triiron carbide (R-3c, No. 167); PBE (remark: doubtful: it includes the strain energy of another functional's geometry); heat of formation: 0.05 eV atom⁻¹; vs measured: Fe3C (Pnma): formation enthalpy = 19 kJ/mol (powder, high-temperature reaction calorimetry)
PtNiSi2 (Pmn2_1, No. 31); r2SCAN (remark: doubtful: it includes the strain energy of another functional's geometry); heat of formation: -0.56 eV atom⁻¹
Ti6MoWC2N2 (C2); PBE+rVV10L (remark: doubtful: it includes the strain energy of another functional's geometry); heat of formation: -0.86 eV atom⁻¹
Fe2Co3Ni3 (Pmmm); r2SCAN (remark: doubtful: it includes the strain energy of another functional's geometry); heat of formation: -0.08 eV atom⁻¹
CoNi2Si6 (Immm, No. 71); SevenNet-0 (machine-learned potential); heat of formation: -0.42 eV atom⁻¹
ZnSiS3 (R3m); optB88-vdW; heat of formation: -0.62 eV atom⁻¹
dimolybdenum nitride (R-3m, No. 166); PET-OMAD-S (machine-learned potential); heat of formation: -0.47 eV atom⁻¹; vs measured: Mo2N (phase not stated): formation enthalpy = -19.5 kcal/mol, or -0.282 eV/atom (298.15 K, combustion calorimetry)
MgAl5 (C2/m, No. 12); SevenNet-0 (machine-learned potential); heat of formation: 0.02 eV atom⁻¹
rock-salt VC (Fm-3m); PBEsol; heat of formation: -0.53 eV atom⁻¹; vs measured: formation enthalpy = -101 kJ/mol, or -0.523 eV/atom (298 K)
CuSnO2 (P4mm, No. 99); SevenNet-l3i5 (machine-learned potential) (remark: doubtful: it includes the strain energy of another functional's geometry); heat of formation: -0.85 eV atom⁻¹
HfNbC2 (P4/mmm); PBE; heat of formation: -0.82 eV atom⁻¹
chalcopyrite BeSiN2 (I-42d); RPBE (remark: doubtful: it includes the strain energy of another functional's geometry); heat of formation: -1.07 eV atom⁻¹
LiSc2Pt (Fm-3m, No. 225); PBEsol; heat of formation: -0.71 eV atom⁻¹
ZrO2 (C2/m); PBEsol; heat of formation: -3.46 eV atom⁻¹; vs measured: ZrO2 (phase not stated): formation enthalpy = -1101.3 kJ/mol, or -3.8047 eV/atom (298 K)
Zn2Hg2S3Se (Pmm2, No. 25); PET-MAD-S 1.6 (machine-learned potential); heat of formation: -0.59 eV atom⁻¹
monoclinic NaOH (P21/m); r2SCAN (remark: doubtful: it includes the strain energy of another functional's geometry); heat of formation: -1.46 eV atom⁻¹; vs measured: NaOH (rhombic, Cmcm): formation enthalpy = -425 kJ/mol (298 K)